Simulation summary

## yttrium orthoaluminate (space group P3m1)
PBE+D3(BJ) results
remark: without LO-TO splitting
top zone-centre optical mode: 740 cm-1

## MoSi2C3 (space group Imm2), -1.5% uniaxial strain along [100]
LDA results
density of electronic states g(E) within roughly 0.2 eV on either side of the Fermi level: 0.417 states/eV per atom

## SrZn<sub>2</sub>Ge<sub>2</sub> (space group I4/mmm), +2% equibiaxial strain in (001)
PBE results
V/N: 22 Å^3/atom

## TiNbGe<sub>2</sub> (space group Amm2)
PBEsol results
S-wave velocity of the polycrystalline material: 2.444 km s⁻¹
Debye temperature from elastic constants: 324.1 K

## SrFe2P4O14 (space group P-1), spins ferromagnetic
PBE results
largest atomic spin magnetic moment: 4.670 μ_B

## gallium(II) sulfide, isolated sheet
PW91 results
remark: without LO-TO splitting
top zone-centre optical mode: 358 cm-1

## L12 Ni3Pt (space group Pm-3m)
LDA results
density of electronic states g(E) within roughly 0.2 eV on either side of the Fermi level: 1.727 states/eV per atom
DOS spin polarization near E<sub>F</sub>: -51.82 %
largest atomic spin magnetic moment: 0.555 μ_B

## Ti3NbAl2C2 (space group P-3m1), P-3m1 order with 17% unlike pairs
LDA results
calculated density: 4.853 g/cm^3
average nearest-neighbor distance ⟨d<sub>NN</sub>⟩: 2.276 Å
lattice parameter a: 3.021 Å
c: 27.22 Å

## Ta<sub>2</sub>Be (space group I4/mcm)
PBEsol results
c-axis resistivity scaling figure of merit (ρ<sub>0λ</sub>): 7.029 10⁻¹⁶ Ω m²

## ScGa<sub>2</sub>AlO<sub>6</sub> (space group Cm)
RPBE results
electron band mass: 0.37 m₀

## Sr<sub>2</sub>PbTiO<sub>6</sub> (space group I4/m)
PBE results
remark: doubtful
hole eff. mass (directional harmonic avg.): 2.306 m₀

## 1T-PtSe2 (space group P-3m1)
MS2 results
remark: doubtful
density of electronic states g(E) within roughly 0.2 eV on either side of the Fermi level: 0.179 states/eV per atom
mean magnitude of the group velocity on the Fermi surface: 3.758 10⁵ m/s

## Ba2SnRuO6 (space group P4/mmm)
SevenNet-l3i5 (machine-learned potential) results
remark: without LO-TO splitting
top zone-centre optical mode: 647 cm-1

## h-BN (space group P63/mmc), -1.5% uniaxial strain along [1-100]
LDA results
theoretical min. direct gap: 3.483 eV
lab value: BN (hexagonal (h-BN), P63/mmc): smallest direct gap = 6.45 eV (film, doped, 300 K, photocurrent excitation spectroscopy)

## InTe, sheet
r2SCAN results
valence band maximum below the vacuum level: 5.7 eV

## dysprosium dialuminide (space group Fd-3m)
PBE results
remark: not the ground state
density of electronic states g(E) within roughly 0.2 eV on either side of the Fermi level: 2.127 states/eV per atom
DOS spin polarization near E<sub>F</sub>: -68.46 %
largest atomic spin magnetic moment: 4.621 μ_B
lab value: ordered moment = 9.1 μB (C15, for Dy, neutron diffraction)

## ordered Zr<sub>0.25</sub>Ti<sub>0.75</sub>O<sub>2</sub> (space group C222), +2% [001] uniaxial strain
GFN1-xTB (tight binding) results
remark: doubtful
electron band mass: 1.28 m₀

## ZrNbN<sub>2</sub> (space group P4/mmm), -3% strain along [110], no Poisson relaxation
PET-OMat-S (machine-learned potential) results
lowest zone-center optical phonon frequency (negative if imaginary): -81.65 cm-1

## 4H-silicon carbide (space group P6<sub>3</sub>mc), +2% [0001] uniaxial strain
r2SCAN results
hole eff. mass (directional harmonic avg.): 0.667 m₀
elastic strain energy: 7.086 meV/atom
tension-positive uniaxial stress: 10.87 GPa
lab value: unstrained SiC (4H, P63mc): hole mass = 1 m_e (300 K)

## MgSnSb<sub>2</sub> (space group R3m)
PBE results
remark: doubtful
density of electronic states g(E) within roughly 0.2 eV on either side of the Fermi level: 0.169 states/eV per atom

## zirconium(IV) sulfide, isolated sheet
PBEsol results
E<sub>vac</sub> − E<sub>CBM</sub>: 5.3 eV

## HfSi3O8 (space group Cmmm)
PET-OMat-S (machine-learned potential) results
V/N: 9 Å^3/atom

## TiCrCo<sub>2</sub>B<sub>2</sub> (space group P-62m)
PBE results
lattice parameter a: 8.133 Å
c: 3.044 Å

## KLaZrTiO6 (space group P2/m)
PBE results
bulk elastic modulus: 161 GPa

## ordered Cd<sub>0.75</sub>Hg<sub>0.25</sub>S<sub>0.75</sub>Se<sub>0.25</sub> (space group Pm), +3% [001] uniaxial strain
PBEsol results
V/N: 26 Å^3/atom

## B<sub>3</sub>PAs<sub>2</sub> (space group Imm2)
GFN1-xTB (tight binding) results
theoretical min. direct gap: 2.361 eV

## PbGeSeS<sub>3</sub> (space group P1)
HSE06@PBE results
theoretical min. direct gap: 1.459 eV

## ordered Ge<sub>0.125</sub>Si<sub>0.875</sub>C (space group P3m1), applied [1-100]–[0001] shear of +1.5%
GFN1-xTB (tight binding) results
elastic strain energy: 0.889 meV/atom
σ<sub>shear</sub>: 1.661 GPa

## BiRuO<sub>3</sub> (space group R3c), +1% equibiaxial strain in (0001)
PBEsol results
V/N: 12 Å^3/atom

## ordered W<sub>0.5</sub>Mo<sub>0.5</sub>SSe (space group P-6m2)
LDA results
remark: without LO-TO splitting
top zone-centre optical mode: 462 cm-1

## HfNi<sub>2</sub>Si<sub>2</sub> (space group I4/mmm), +2% (001) biaxial strain, out-of-plane dimension fixed
r2SCAN results
theoretical bandgap energy: 0.0 eV

## PbGa<sub>2</sub>O<sub>4</sub> (space group Cc)
PBE0@PBE results
theoretical min. direct gap: 5.527 eV